{"formula": "monoclinic Ca9(O2)(OH)16", "sg": "No. 12", "xc": "DFT (r2SCAN)", "formation energy [eV atom⁻¹]": -2.0}
{"formula": "tetragonal IrCuGa2(112)", "sg": "No. 123", "xc": "DFT (r2SCAN)", "surface energy γ [J/m²]": 0.9}
{"formula": "CsGdCo4Si4", "sg": "P4/mmm", "case": "(001) surface", "xc": "DFT (r2SCAN)", "surface energy γ [J/m²]": 0.4}
{"formula": "cubic silver iodide (AgI)", "sg": "No. 225", "xc": "r2SCAN+rVV10", "crystal density [g cm⁻³]": 6.98, "energy relative to the most stable decomposition products [meV atom⁻¹]": 13, "cohesive energy [eV atom⁻¹]": 2.57, "expt.": "AgI (phase not stated): density 5.71 g/cm³ (298 K), cohesive energy 453.23 kJ/mol (298 K)"}
{"formula": "CsAu", "sg": "Pm-3m", "xc": "r2SCAN+rVV10", "mean atomic volume [A^3/atom]": 37, "expt.": "volume 38.71 Å³/atom (diffraction)"}
{"formula": "monoclinic KNa2Cu2AgAs2", "sg": "No. 12", "xc": "DFT (r2SCAN)", "theoretical smallest valence-to-conduction band separation at the same k-point [eV]": 0.68, "theoretical band gap with SOC [eV]": 0.66}
{"formula": "orthorhombic CdSiN2", "sg": "No. 33", "case": "B incorporated on the Si sublattice", "xc": "the study of a defect (r2SCAN, against HSE06's band edges)", "mid-gap defect formation energy in the most favourable chemical-potential limit [eV]": 2.80}
{"formula": "rhombohedral BiSbO3(SeO4)", "sg": "No. 148", "xc": "r2SCAN+rVV10", "crystal density [g cm⁻³]": 6.06, "cohesive energy [eV atom⁻¹]": 3.96}
{"formula": "RhPtSb", "sg": "Pnma", "xc": "DFT (r2SCAN)", "rigidity modulus [GPa]": 37, "Young's modulus [GPa]": 104}
{"formula": "Li4TeO5", "sg": "P-1", "case": "ion: O, by: vacancy, directions: 1", "xc": "a learned potential (on structures that it relaxed and DFT didn't)", "MLIP migration energy for vacancy-mediated O diffusion along the most favorable pathway [eV]": 2.15}
{"formula": "cubic InTaF6", "sg": "No. 206", "xc": "DFT (r2SCAN)", "magnetic moment per atom [μ_B/atom]": 0.0}
{"formula": "rhombohedral Y23Ir20", "sg": "No. 166", "xc": "DFT (r2SCAN)", "magnetic moment per atom [μ_B/atom]": 0.0}